DFT results

According to DFT (PBE), Li2 O1 Se1 Zn1 (space group P4/mmm, tetragonal) (under uniaxial strain of +1.2% in the [100] direction) (remark: without LO-TO splitting) has a highest phonon wavenumber at q = 0 (without LO–TO splitting) of 495 cm-1. According to MACE-MPA-0 (machine-learned potential), La2NiVO6 (space group P4/mmm) (remark: without LO-TO splitting) has a highest phonon wavenumber at q = 0 (without LO–TO splitting) of 631 cm-1. According to PET-OMat-S (machine-learned potential), Al1 Bi2 Fe1 O6 (space group Fm-3m, cubic) (remark: without LO-TO splitting) has a highest phonon wavenumber at q = 0 (without LO–TO splitting) of 760 cm-1. In the lab, ZnO (P63mc) shows a highest zone-centre phonon of 552 cm⁻¹ (the silent B1 mode, at 10 K, by inelastic neutron scattering, on a single crystal). At the r²SCAN+D3(BJ)-ATM level, rock salt zinc(II) oxide (space group Fm-3m, cubic) (biaxially strained by +0.5% in the (001) plane) (remark: without LO-TO splitting) shows a highest phonon wavenumber at q = 0 (without LO–TO splitting) of 268 cm-1. At the DFT (PBE) level, Ca1 O6 Sn1 Zr2 (space group P4/mmm, tetragonal) (remark: without LO-TO splitting) shows a highest phonon wavenumber at q = 0 (without LO–TO splitting) of 759 cm-1. According to DFT (PBEsol), MgAgAs-type ScAuSn (remark: without LO-TO splitting) has a highest phonon wavenumber at q = 0 (without LO–TO splitting) of 202 cm-1. According to DFT (PBEsol), Cd1 Pb1 Se2 (space group P-4m2, tetragonal) (remark: without LO-TO splitting) has a highest phonon wavenumber at q = 0 (without LO–TO splitting) of 161 cm-1. According to DFT (PBEsol), Sc2Te3 (scandium sesquitelluride) (space group C2/c, monoclinic) (biaxially strained by +1% in the (001) plane) (remark: without LO-TO splitting) has a highest phonon wavenumber at q = 0 (without LO–TO splitting) of 226 cm-1. According to DFT (PBEsol), K1 Te1 Tl1 (space group Pnma, orthorhombic) (remark: without LO-TO splitting) has a highest phonon wavenumber at q = 0 (without LO–TO splitting) of 130 cm-1. At the TPSS level, Ga1 N2 Y1 (space group R-3m, rhombohedral) (remark: without LO-TO splitting) shows a highest phonon wavenumber at q = 0 (without LO–TO splitting) of 578 cm-1. At the DFT (PBEsol) level, O8 Sc1 Si2 Ta1 (space group I-4m2, tetragonal) (biaxially strained by +1.5% in the (110) plane) (remark: without LO-TO splitting) shows a highest phonon wavenumber at q = 0 (without LO–TO splitting) of 1007 cm-1. According to MACE-MPA-0 (machine-learned potential), Li1 Pt1 Si1 (space group F-43m, cubic) (biaxially strained by +2% in the (001) plane) (remark: without LO-TO splitting) has a highest phonon wavenumber at q = 0 (without LO–TO splitting) of 441 cm-1. At the vdW-DF-C09 level, WMoSe4 (space group P-6m2) (+4.5% biaxial strain in the (0001) plane) (remark: without LO-TO splitting) shows a highest phonon wavenumber at q = 0 (without LO–TO splitting) of 329 cm-1. At the PET-OMat-S (machine-learned potential) level, Ag1 Pt2 Zn1 (space group P4/mmm, tetragonal) (remark: without LO-TO splitting) shows a highest phonon wavenumber at q = 0 (without LO–TO splitting) of 206 cm-1. At the PET-OMat-S (machine-learned potential) level, Ag1 Co1 Cu4 (space group Cm, monoclinic) (remark: without LO-TO splitting) shows a highest phonon wavenumber at q = 0 (without LO–TO splitting) of 238 cm-1. According to DFT (PBE), MgAg3 (space group P63/mmc) (remark: without LO-TO splitting) has a highest phonon wavenumber at q = 0 (without LO–TO splitting) of 211 cm-1. According to PET-OMat-S (machine-learned potential), B1 In1 N2 (space group P3m1, trigonal) (remark: without LO-TO splitting) has a highest phonon wavenumber at q = 0 (without LO–TO splitting) of 1127 cm-1. At the PET-OMAD-S (machine-learned potential) level, Mo1 Si8 Ta2 Zr1 (space group C222, orthorhombic) (remark: without LO-TO splitting) shows a highest phonon wavenumber at q = 0 (without LO–TO splitting) of 406 cm-1. At the rev-vdW-DF2 level, B2 N1 P1 (space group P-6m2, hexagonal) (remark: without LO-TO splitting) shows a highest phonon wavenumber at q = 0 (without LO–TO splitting) of 1337 cm-1. At the DFT (LDA) level, Cd1 Fe1 O2 (space group P4/mmm, tetragonal) (remark: without LO-TO splitting) shows a highest phonon wavenumber at q = 0 (without LO–TO splitting) of 610 cm-1. According to PET-OMAD-S (machine-learned potential), F6 O4 Pb1 Zr3 (space group Fm-3m, cubic) (at 8 gigapascals) (remark: without LO-TO splitting) has a highest phonon wavenumber at q = 0 (without LO–TO splitting) of 671 cm-1. At the DFT (PBEsol) level, WC-type NbN (space group P-6m2) (remark: without LO-TO splitting) shows a highest phonon wavenumber at q = 0 (without LO–TO splitting) of 548 cm-1. According to PET-OMat-S (machine-learned potential), Co1 Pd1 Si2 (space group P4/mmm, tetragonal) (remark: without LO-TO splitting) has a highest phonon wavenumber at q = 0 (without LO–TO splitting) of 378 cm-1. At the GFN1-xTB (tight binding) level, Al1 In2 P3 (space group P3m1, trigonal) (remark: without LO-TO splitting) shows a highest phonon wavenumber at q = 0 (without LO–TO splitting) of 368 cm-1. Measurements on MoP (P-6m2) find a highest zone-centre phonon of 409 cm⁻¹ (single crystal, Raman at room temperature). At the PET-OMat-S (machine-learned potential) level, WC-type molybdenum monophosphide (remark: without LO-TO splitting) shows a highest phonon wavenumber at q = 0 (without LO–TO splitting) of 402 cm-1. According to DFT (r2SCAN), KH (space group Fm-3m) (remark: without LO-TO splitting) has a highest phonon wavenumber at q = 0 (without LO–TO splitting) of 487 cm-1. According to DFT (PBEsol), Bi1 Br6 Cs2 Li1 (space group Fm-3m, cubic) (ε = +1% along [111], all other strain components zero) (remark: without LO-TO splitting) has a highest phonon wavenumber at q = 0 (without LO–TO splitting) of 202 cm-1. At the DFT (PBEsol) level, O6 Pb2 Sn1 Ti1 (space group P4mm, tetragonal) (remark: without LO-TO splitting) shows a highest phonon wavenumber at q = 0 (without LO–TO splitting) of 750 cm-1. In the lab, MoSi2 (I4/mmm) shows a highest zone-centre phonon of 440 cm⁻¹ (Raman scattering). At the DFT (PBE) level, α-moly disilicide (remark: without LO-TO splitting) shows a highest phonon wavenumber at q = 0 (without LO–TO splitting) of 424 cm-1. At the DFT (PBEsol) level, Ge1 Si5 (space group Imm2, orthorhombic) (at 2 gigapascals) (remark: without LO-TO splitting) shows a highest phonon wavenumber at q = 0 (without LO–TO splitting) of 511 cm-1. When unstrained HfO2 (P21/c) is measured, the highest zone-centre phonon is 773 cm⁻¹ (Raman scattering). At the PET-OMAD-S (machine-learned potential) level, HfO2 (hafnium dioxide) (space group P42/nmc, tetragonal) (under uniaxial strain of -1% in the [001] direction) (remark: without LO-TO splitting) shows a highest phonon wavenumber at q = 0 (without LO–TO splitting) of 656 cm-1. In experiments on unstrained AgAlO2 (3-layer polytype, R-3m), the highest zone-centre phonon is 711 cm⁻¹ (powder, Raman). At the DFT (PBEsol) level, delafossite AgAlO2 (space group R-3m) (-3.6% uniaxial strain along [0001]) (remark: without LO-TO splitting) shows a highest phonon wavenumber at q = 0 (without LO–TO splitting) of 750 cm-1.